According to r²SCAN+rVV10, monoclinic CdCu₂GeSTe₃ [#8] has a bulk modulus of 59 GPa. According to r²SCAN+rVV10, orthorhombic GeSeSnTe [#31] has a computed least direct gap of 0.55 eV. According to r2SCAN, TiTa3N4 [Pm-3m] has a bulk modulus of 341 GPa. At the r2SCAN level, tetragonal AsFeLi [#119] shows a volume of 16 Å³ per atom. When AsFeLi (P4/nmm) is measured, the volume is 14.94 Å³/atom (100 K, diffraction). At the r2SCAN level, orthorhombic Ruddlesden–Popper La₄Ni₃O₁₀ [#64] (remark: the magnetic order is undecided) shows a net magnetic moment of 0.2 μB per atom. According to r2SCAN, rhombohedral HfN₂Sc [#166] has a density of 9.11 g/cm³, an energy above competing phases of -6 meV/atom and a states at Fermi level of 0.22 per eV per atom. According to r²SCAN, from the optical spectrum, orthorhombic Ge₂N₈Ti₅ [#65] has a plasma energy of the free electrons of 3.57 eV. According to r2SCAN, orthorhombic GeMnO₄ [#65] has a bulk modulus of 254 GPa.